Simulation summary

r²SCAN+U+rVV10 run on columbite-type NiV2O6 (Pbcn) finished: volume per atom = 9.7 Å³ per atom; vs experiment: NiV2O6 (P-1): volume = 10.88 Å³/atom (diffraction)
r2SCAN meta-GGA run on tetragonal Ga2Ta8CsSb4 (P4/mmm) finished: volume per atom = 24.0 Å³ per atom
r2SCAN meta-GGA run on monoclinic AlPd2Si (P21) finished: volume per atom = 14.1 Å³ per atom
HSEsol run on tetragonal tritin tetroxide (P42/mbc) finished: volume per atom = 16.2 Å³ per atom
r2SCAN meta-GGA run on triclinic Zr3Hf4SbO16 (P1) finished: volume per atom = 11.5 Å³ per atom
r2SCAN meta-GGA run on orthorhombic AlPtSc (Pnma) finished: volume per atom = 17.5 Å³ per atom
r2SCAN meta-GGA run on monoclinic Pb4Pt3Ir (P21/m) finished: volume per atom = 21.9 Å³ per atom
r2SCAN meta-GGA run on monoclinic hafnium diantimonide (C2/m) finished: volume per atom = 24.6 Å³ per atom; vs experiment: HfSb2 (Pnnm): volume = 24.00 Å³/atom (diffraction)
r²SCAN+D4 run on monoclinic BiAg7C32N24 (Cm) finished: volume per atom = 15.2 Å³ per atom
r2SCAN meta-GGA run on cubic ZnPtW (F-43m) finished: volume per atom = 17.2 Å³ per atom
r2SCAN meta-GGA run on triclinic WBa3Rb5Sb3O16 (P1) finished: volume per atom = 19.6 Å³ per atom
r2SCAN meta-GGA run on MgTi3Zn2Ga10 (P4/mmm) finished: volume per atom = 15.5 Å³ per atom
r²SCAN+rVV10 run on Sr5Pt2CuAgSb4Cl2 (R3m) finished: volume per atom = 27.1 Å³ per atom
r2SCAN meta-GGA run on magnesite (magnesium carbonate) finished: volume per atom = 9.3 Å³ per atom; vs experiment: volume = 9.31 Å³/atom (diffraction)
r2SCAN meta-GGA run on monoclinic NiMn (P21/m) finished: volume per atom = 12.4 Å³ per atom; vs experiment: NiMn (P4/mmm): volume = 11.89 Å³/atom (diffraction)
r²SCAN+rVV10 run on Cs2Ni33Ge15 (P4/mmm) finished: volume per atom = 13.1 Å³ per atom
vdW-DF3-opt2 run on monoclinic Cu2CsSb (C2/m) finished: volume per atom = 29.7 Å³ per atom
r²SCAN+rVV10 run on tetragonal selenium(IV) oxide (I4/m) finished: volume per atom = 21.4 Å³ per atom; vs experiment: SeO2 (P42/mbc): volume = 14.58 Å³/atom (139 K, diffraction)
r²SCAN+rVV10 run on CaBe4SnO7 (P63mc) finished: volume per atom = 8.9 Å³ per atom
r²SCAN+rVV10 run on orthorhombic Cd7TcAs16 (I222) finished: volume per atom = 24.4 Å³ per atom
r2SCAN meta-GGA run on trigonal Al3Cd2Ag3 (P3m1) finished: volume per atom = 17.7 Å³ per atom
r²SCANh run on Zn8Ta7O24(HCO3) (Pm) finished: volume per atom = 13.2 Å³ per atom
r²SCAN+rVV10 run on Cs2MoS4 (Pnma) finished: volume per atom = 32.7 Å³ per atom; vs experiment: volume = 33.24 Å³/atom (diffraction)
r²SCAN+rVV10 run on tetragonal In5Mg3TlTe12 (I-4) finished: volume per atom = 35.3 Å³ per atom
r2SCAN meta-GGA run on orthorhombic Pr2SiO4Te finished: volume per atom = 16.4 Å³ per atom; vs experiment: volume = 16.14 Å³/atom (diffraction)
r²SCANh run on tetragonal Al7BiAg16B8Se32 (P-4) finished: volume per atom = 22.1 Å³ per atom
r2SCAN meta-GGA run on hexagonal AlTaZr2C2 (P63/mmc) finished: volume per atom = 15.0 Å³ per atom
r²SCAN+rVV10 run on Sr2BeSb2 (Ibam) finished: volume per atom = 29.7 Å³ per atom
r2SCAN meta-GGA run on LaNiPb3 (Cmmm) finished: volume per atom = 26.9 Å³ per atom
r2SCAN meta-GGA run on monoclinic Zn6Sr5NaO12 (Pm) finished: volume per atom = 13.5 Å³ per atom
r2SCAN meta-GGA run on tetragonal Nb3Ge2 (P4/mbm) finished: volume per atom = 16.7 Å³ per atom
r2SCAN meta-GGA run on monoclinic GeSi2N4 (P21/m) finished: volume per atom = 11.0 Å³ per atom